When Cu₅Co₄ (I4/mmm, tetragonal) is calculated with DFT-PBEsol, the enthalpy of formation is 0.14 eV atom⁻¹.

We ran GAM on Mo₅Co₄Nb (P4/mmm, tetragonal) (on the lattice of NbW4Mo5) and found that its calculated band gap is 0.00 eV.

We ran DFT-r2SCAN on GaCu₂AgS₄ (Pmn2₁, orthorhombic) (-1% uniaxial strain along [001]) and found that its V/N is 19.2 Å³ per atom.

When IrSn2 (Fm-3m) is calculated with DFT-r2SCAN, the V/N is 21.5 Å³ per atom. Measurements on it find a volume of 21.22 Å³/atom (diffraction).

When RbKMoCl4Br2 (C2) (+2.4% uniaxial strain along [001]) is calculated with MACE-MPA-0 (machine-learned potential), the V/N is 32.1 Å³ per atom.

We ran DFT-r2SCAN on Fe₄NbHf₂Ge₄ (Immm, orthorhombic) (spins ferromagnetic) and found that its net spin moment is 0.67 μB per atom.

We ran DFT-r2SCAN on GaAlPt₂NiTi (Pmm2, orthorhombic) (Pmm2 order with 0% unlike pairs) and found that its a is 3.871 angstrom, its lattice parameter b is 3.915 angstrom, its length of lattice vector c is 22.46 angstrom, its ρ is 11.58 g cm⁻³ and its mean nearest-neighbour distance is 2.570 angstrom.

We ran DFT-r2SCAN on Co₉B₂Ge₄ (I-42m, tetragonal) (+4.5% uniaxial strain along [001], other dimensions held) and found that its net spin moment is 0.53 μB per atom.

We ran DFT-HSE06 on CuNi₇N₂ (P4/mmm, tetragonal) and found that its maximum local spin moment is 1.035 μ_B.

We ran rVV10 on Zn₄Pt₅Ni (P4/mmm, tetragonal) and found that its enthalpy of formation is -0.43 eV atom⁻¹.

When GaAg₂NaCl₆ (R3, rhombohedral) is calculated with DFT-PBEsol, the enthalpy of formation is -0.99 eV atom⁻¹.

We ran mBEEF on LiCoN (Pmn21) (+4.5% biaxial strain in the (010) plane) and found that its calculated band gap is 0.00 eV.